Simulation summary

According to DFT (PBE), TiO2 in P6_222 (+1% biaxial strain in the (10-10) plane) (remark: doubtful) has an effective mass of electrons of 1.19 m_e. In experiments on unstrained TiO2 (anatase, I41/amd), the electron mass is 1 m_e (single crystal). According to DFT (PBE), In2GaSb3 in I-4m2 (remark: without LO-TO splitting) has a highest optical phonon frequency at Γ of 192 1/cm. According to DFT (PBEsol), Ta3MoO8 in Immm (at 20 GPa) has a total magnetic moment per atom of 0.10 Bohr magnetons per atom. At the DFT (PBEsol) level, Pb2ZrTiO6 in P4mm shows a ρ_calc of 7.965 g/cm^3, a mean nearest-neighbor separation of 2.035 angstrom, a lattice parameter a of 5.629 angstrom, a c-axis length of 4.274 angstrom and a shortest interatomic distance involving Pb of 2.515 angstrom. At the DFT-LDA level, PbCdTe2 in R-3m (+2.4% uniaxial strain along [0001]) shows an electronic DOS in a window of about ±0.2 eV centered on the Fermi energy of 0.158 states/eV per atom, a mean carrier speed at the Fermi energy of 5.257 10⁵ m/s, an E_strain of 2.311 meV/atom and a uniaxial stress (tension positive) of 1.084 GPa. According to DFT (PBEsol), Ge3N4 in P31c (remark: without LO-TO splitting) has a highest optical phonon frequency at Γ of 876 1/cm. In experiments on Ge3N4 (Fd-3m), the highest zone-centre phonon is 854 cm⁻¹ (polycrystal, Raman). At the LDA (VWN) level, Ti2VSnSe8 in P-3m1 (-3.6% biaxial strain in the (0001) plane) shows an electronic DOS in a window of about ±0.4 eV centered on the Fermi energy of 0.448 states/eV per atom, a spin polarization near the Fermi level of 6.70 % and a largest on-site spin moment of 0.582 μB. According to GLLB-SC, monoclinic HfO2 (at 9 GPa) has a computed energy gap of 7.38 eV. As measured, HfO2 (monoclinic, P21/c) at ambient pressure has a band gap of 5.8 eV.